Calculated properties

Within GGA-PBE, ZrReS4 in P-6m2 (at 2 GPa) is found to have a density of states within about 0.2 eV of the Fermi level of 0.617 states/eV per atom. Within GGA-PBE, Sn3GeO4 in Cm (remark: doubtful: it includes the strain energy of another functional's geometry) is found to have a formation energy of -1.09 eV per atom. Within PET-OMat-S+D3(BJ) (machine-learned potential), HfTiCl8 in P2 is found to have a bulk modulus of 12 GPa. cadmoselite (CdSe) (+2.4% biaxial strain in the (0001) plane, other dimensions held) was studied in HSE, where its calculated smallest direct gap equals 1.044 eV. Experiment gives unstrained CdSe (hexagonal, P63mc) a band gap of 1.8 eV. Within GGA-PBEsol, InAl3P2As2 in Pmm2 (at 1.5 GPa) is found to have a calculated band gap of 1.02 eV. LuF3 in P-3m1 was studied in GGA-PBEsol, where its static dielectric constant equals 10.7. As measured, LuF3 (Pnma) has a static permittivity of 16.11 (along c, 295 K, polarized infrared reflectance). Ba3GeSe4 in P4/mmm was studied in SCAN, where its calculated smallest direct gap equals 1.392 eV. HfMoSi2C4 in P3m1 (-3% biaxial strain in the (0001) plane) was studied in PET-OMat-S (machine-learned potential), where its energy relative to the unstrained cell equals 26.93 meV/atom and its mean in-plane stress, positive in tension equals -12.11 GPa. Within r²SCAN, CaCl2 in R-3m is found to have a calculated band gap of 5.76 eV. As measured, CaCl2 (Pnnm) has a band gap of 10.5 eV (single crystal, XPS and quantum yield). Within HSE06@PBE, rock-salt LiCl in Fm-3m (+2% biaxial strain in the (001) plane) is found to have a calculated smallest direct gap of 7.611 eV. Measurements on unstrained LiCl (NaCl structure, Fm-3m) find a band gap of 9.5 eV (approximate value). PbSi2C2Sn in P3m1 was studied in PET-MAD-S 1.6 (machine-learned potential), where its volume equals 16.8 Å³ per atom. Within HSE06@PBE, MgZnSe2 in Cm (-0.8% biaxial strain in the (100) plane) is found to have a calculated smallest direct gap of 2.983 eV. MgGePBi in R3m (+1.6% uniaxial strain along [1-100]) was studied in GGA-PBE, where its volume equals 26.7 Å³ per atom. Within GGA-PBEsol, Li2ZnTiH8 in P-1 (-1.5% uniaxial strain along [001]) (remark: doubtful) is found to have an electron effective mass of 1.48 electron masses. cubic BaF2 in Fm-3m was studied in GGA-PBEsol, where its Poisson's ratio (Hill average) equals 0.318, its longitudinal speed of sound in a polycrystal equals 4.387 km/s, its transverse speed of sound in a polycrystal equals 2.267 km/s and its elastic Debye temperature equals 282.2 K. Experiment gives BaF2 (Fm-3m) a Poisson's ratio of 0.31 (cubic, polycrystal, 293 K), a longitudinal speed of sound of 4.342 km/s (fluorite, 298 K, Hill average, pulse superposition), a transverse speed of sound of 2.284 km/s (fluorite, 298 K, Hill average, pulse superposition) and a Debye temperature of 282 K (from elastic constants, ultrasonic elastic constants at low temperature). ZnTiIr2 in Fm-3m (-1.6% biaxial strain in the (111) plane) was studied in PET-OMAD-S (machine-learned potential), where its volume equals 13.6 Å³ per atom. Fe2Ga in Cmmm (at 6 GPa) was studied in GGA-PBEsol, where its volume equals 11.4 Å³ per atom. fcc Cu was studied in optB86b-vdW, where its bulk modulus equals 151 GPa. Measurements on it find a bulk modulus of 133 GPa (298 K). Within HSE06@PBE, AlB3N4 in Imm2 (at 4 GPa) is found to have a calculated band gap of 3.87 eV. Within GGA-PBE, SiGe in Imm2 is found to have a lattice constant a of 3.962 Å, a lattice constant b of 3.966 Å, a lattice constant c of 16.76 Å, a density of 3.812 g/cm³ and a mean distance to the nearest neighbour of 2.410 Å. Within PET-OMAD-S (machine-learned potential), Cu2Sb in P4/nmm is found to have a volume of 15.8 Å³ per atom. As measured, it has a volume of 16.28 Å³/atom (diffraction). Within PET-OMAD-S (machine-learned potential), YSc5N6 in P2/m is found to have a volume of 11.7 Å³ per atom. Within r²SCAN, a sheet of MoTe2 (-1% biaxial strain in its plane) (remark: without LO-TO splitting) is found to have a highest zone-center phonon of 294 cm⁻¹. A two-dimensional crystal of W2MoTe6 was studied in HSEsol, where its ionization energy equals 5.15 eV.